We ran SevenNet-0 (machine-learned potential) on Co2 Nb1 Ru4 W1 (space group Pmm2, No. 25) and found that its shear modulus (VRH average) is 41.29 GPa, its Young's modulus (Voigt–Reuss–Hill average) is 117.2 GPa, its ν$_{VRH}$ is 0.419, its speed of sound (longitudinal, polycrystalline) is 4.989 km/s, its S-wave velocity of the polycrystalline material is 1.863 km/s and its Θ$_{D}$ (elastic) is 261.6 K.

We ran HSE06 on Na$_{2}$MnF$_{6}$ (space group P$\bar{3}$1m, #162) and found that its maximum local spin moment is 2.673 μ_B.

We ran PBEsol on Mo$_{3}$Ga$_{2}$ (space group P4/mbm, #127) and found that its volume per atom is 14.9 Å³/atom.

When Au$_{5}$Ni$_{4}$ (space group C2/m, #12) is calculated with EAM (force field), the frequency of the lowest Γ-point optical mode (negative values denote imaginary frequencies) is 49.28 cm⁻¹.

When Sr$_{2}$WTiO$_{6}$ (space group C2/m, #12) is calculated with PBEsol+DMFT, the highest long-lived on-site d-electron moment in the paramagnetic (PM) phase is 0.101 μ_B, the largest instantaneous d-shell magnetic moment is 1.304 μ_B and the ratio of the quasiparticle effective mass to the band mass is 1.061.

We ran PBEsol on Ba$_{2}$CaMnO$_{6}$ (space group Fm$\bar{3}$m, #225) and found that its net magnetization is 0.10 μ_B/atom.

When Ni$_{4}$BiSn$_{2}$Sb (space group I4/mmm, #139) is calculated with PBEsol, the density of states N(E) averaged over approximately E$_{F}$ ± 0.2 eV is 0.648 states/eV per atom.

We ran HSE06 on CoNiAl$_{2}$ (space group P4/mmm, #123) and found that its frequency of the lowest Γ-point optical mode (negative values denote imaginary frequencies) is 177.1 cm⁻¹.

When GeIBr$_{2}$ (space group C2/m, #12) (external pressure of 2 GPa) is calculated with r²SCAN+D3(BJ), the harmonic average of the effective mass of holes over crystal directions is 1.785 m0.

We ran PBEsol on thortveitite-type Cu$_{2}$As$_{2}$O$_{7}$ and found that its volume per atom is 12.4 Å³/atom. In experiments on Cu2As2O7 (C2/c), the volume is 12.40 Å³/atom (293 K, diffraction).

When PbMgSe$_{2}$ (space group Pmmn, #59) is calculated with LDA (VWN), the calculated energy band gap is 0.81 eV.

When NpCuTe$_{2}$ (space group P2$_{1}$/c, #14) is calculated with PET-OMat-S (machine-learned potential) (remark: doubtful: it relaxed to a cell whose proportions differ from the given one's by over 8%), the bulk modulus K is 41 GPa.